{"formula": "Ti3Ta2C4", "sg": "C2/m", "case": "(2 0 1) face", "xc": "r2SCAN", "surface energy [J/m²]": 2.39}
{"formula": "Cu2ZnGeTe2S2", "sg": "Pmn21", "case": "temperature: 600, carriers: electrons, doping: 19", "xc": "r2SCAN", "ratio of the best axis's peak power factor with electrons at 600 K by AMSET to the worst axis's at that doping": 8.0, "peak figure of merit with electrons at 600 K for an assumed lattice": 0.70, "electrons' deformation potential [eV]": 3.6, "electronic permittivity, as AMSET was given it": 9.9, "static permittivity, as AMSET was given it": 12.0, "polar phonon's effective energy [meV]": 28}
{"formula": "Tm6Cu16Al7", "sg": "Fm-3m", "case": "(1 0 0) face", "xc": "r2SCAN", "surface energy [J/m²]": 1.61}
{"formula": "Ca5ZnO6", "sg": "C2/m", "xc": "DD-r²SCANH with spin-orbit coupling", "calculated band gap [eV]": 6.45}
{"formula": "TaMo", "sg": "Cmmm", "case": "(0 1 0) face", "xc": "r2SCAN", "work function [eV]": 4.76}
{"formula": "Au2As2P", "sg": "C2/m", "xc": "r2SCAN", "volume [Å³ per atom]": 21.7}
{"formula": "A15 V3As", "xc": "r2SCAN", "shear modulus [GPa]": 117, "Young's modulus [GPa]": 297}
{"formula": "defect chalcopyrite CdIn2Te4", "sg": "I-4", "experiment": "thermal conductivity 1.2 W/(m K) (300 K)", "xc": "Boltzmann equation in r²SCAN+rVV10", "share of the lattice thermal conductivity that is tunnelling between modes at 300 K by the Boltzmann equation in r2SCAN [%]": 2.00, "ratio of the best direction's lattice thermal conductivity to the worst's at 300 K by the Boltzmann equation in r2SCAN": 1.11, "lattice thermal conductivity in its worst direction at 300 K by the Boltzmann equation in r2SCAN [W/(m K)]": 2.55, "mean width of the phonons, as a share of their frequency, at 300 K by the Boltzmann equation in r2SCAN [%]": 1.20, "mean lattice thermal conductivity in r2SCAN with dispersion forces at 300 K [W/(m K)]": 2.64}